Calculated properties

Fe<sub>5</sub>B<sub>2</sub>P [I4/mcm] | r2SCAN | maximum atomic magnetic moment μ<sub>max</sub> 2.57 μB | μ_0M_s 1.67 T | Fermi-level spin polarization magnitude 50 % | E(lowest non-FM order) − E(FM) 14 meV per magnetic atom [expt.: ordered moment = 1.73 μB (tetragonal, for Fe, magnetization), saturation moment per atom = 1.075 μB (tetragonal Cr5B3-type, single crystal, magnetisation)]
nickel fluoride Ni<sub>2</sub>F<sub>5</sub> [C2/c] | r2SCAN+U | maximum atomic magnetic moment μ<sub>max</sub> 1.71 μB | μ_0M_s 0.00 T | E(lowest non-FM order) − E(FM) -6 meV per magnetic atom
huntite-type neodymium iron borate | r2SCAN+U (remark: 4f moments left out) | maximum atomic magnetic moment μ<sub>max</sub> 4.03 μB | μ_0M_s 0.00 T | E(lowest non-FM order) − E(FM) -20 meV per magnetic atom
FeCoAs [P-62m] | r2SCAN | maximum atomic magnetic moment μ<sub>max</sub> 2.81 μB | μ_0M_s 0.00 T | Fermi-level spin polarization magnitude 0.0 % | E(lowest non-FM order) − E(FM) -7.1 meV per magnetic atom
CuSe<sub>2</sub>O<sub>5</sub> [C2/c] | r2SCAN+rVV10 | maximum atomic magnetic moment μ<sub>max</sub> 0.66 μB | μ_0M_s 0.00 T | E(lowest non-FM order) − E(FM) -42 meV per magnetic atom [expt.: ordered moment = 0.52 μB (for Cu, at 6 K, by neutron diffraction, on a single crystal)]
V3O4 [I41/amd] | r2SCAN+U | maximum atomic magnetic moment μ<sub>max</sub> 1.81 μB | μ_0M_s 0.00 T | E(lowest non-FM order) − E(FM) -68 meV per magnetic atom
Rb2NiPdCl6 [Fm-3m] | r2SCAN+rVV10 | maximum atomic magnetic moment μ<sub>max</sub> 1.37 μB | μ_0M_s 0.00 T
calcium iron titanium oxide CaFe<sub>3</sub>Ti<sub>4</sub>O<sub>12</sub> [Im-3] | PBE | maximum atomic magnetic moment μ<sub>max</sub> 3.24 μB | μ_0M_s 0.00 T | E(lowest non-FM order) − E(FM) -13 meV per magnetic atom [expt.: ordered moment = 3.78 μB (for Fe, 1.5 K, neutron powder diffraction)]
CoWO2F4 [Cm, no. 8] | PBE | maximum atomic magnetic moment μ<sub>max</sub> 2.48 μB | μ_0M_s 0.00 T | E(lowest non-FM order) − E(FM) -26 meV per magnetic atom
vanadium oxide V<sub>2</sub>O<sub>3</sub> [C2/m] | r2SCAN+U (remark: the magnetic order is undecided) | maximum atomic magnetic moment μ<sub>max</sub> 1.72 μB | μ_0M_s 0.00 T | Fermi-level spin polarization magnitude 0.0 % | E(lowest non-FM order) − E(FM) -6 meV per magnetic atom [expt.: V2O3 (monoclinic, C2/c): ordered moment = 1.2 μB (for V, neutron diffraction)]
perovskite NaUO<sub>3</sub> | r2SCAN+U | maximum atomic magnetic moment μ<sub>max</sub> 0.92 μB | μ_0M_s 0.00 T | E(lowest non-FM order) − E(FM) -11 meV per magnetic atom [expt.: ordered moment = 0.2 μB (for U, low-temperature neutron powder diffraction)]
calcium manganese molybdenum oxide Ca<sub>2</sub>MnMoO<sub>6</sub> [P-1] | r2SCAN+U (remark: the magnetic order is undecided) | maximum atomic magnetic moment μ<sub>max</sub> 4.01 μB | μ_0M_s 0.00 T | E(lowest non-FM order) − E(FM) -1 meV per magnetic atom